Crystal	Symmetry	Case	Method	Average volume per atom [Å³ per atom]	measured
Hf2ZrTiO8	P2/m	+1.5% uniaxial strain along [001]	PBEsol	12	-
Hf4Pb4C5Ge3	P3m1	-	rev-vdW-DF2	21	-
AlB2N3	P63/mmc, no. 194	at 3 GPa	SevenNet-l3i5+D3(BJ) (machine-learned potential)	10	-
r-BN	R3m, no. 160	-	rVV10	9	BN (F-43m): volume = 5.91 Å³/atom (diffraction)
defect chalcopyrite CdGa2Se4	I-4	-	PET-OMAD-S (machine-learned potential)	25	volume = 25.28 Å³/atom (diffraction)
SnGeSi6	Amm2, no. 38	+1.6% uniaxial strain along [010]	PBE	23	-
RuAl2B6	R-3m, no. 166	-	MACE-MPA-0 (machine-learned potential)	8	-
In2GaSe2S	Cm, no. 8	+2.4% biaxial strain in the (100) plane	PET-OMat-S+D3(BJ) (machine-learned potential)	28	-
GaVTe4	P2/m, no. 10	-0.5% uniaxial strain along [001]	PBE+D3(BJ)	26	-
C54 TiSi2	Fddd	+2.4% biaxial strain in the (001) plane	PET-OMAD-S (machine-learned potential)	14	unstrained TiSi2 (Fddd): volume = 14.14 Å³/atom (diffraction)
CaAl2TiO6	I-42m, no. 121	-	RPBE	10	-
GeSi5	C2/m, no. 12	+1.2% biaxial strain in the (100) plane	Tersoff (force field)	21	-
Co2Cl3I3	Amm2, no. 38	-	rev-vdW-DF2	27	-
FeNi5	P-3m1, no. 164	at 4 GPa	PBE	11	-
Ga5YN6	Cm	-	vdW-DF-C09	13	-
CdHg4S5	I-4m2, no. 119	-	PBE	27	-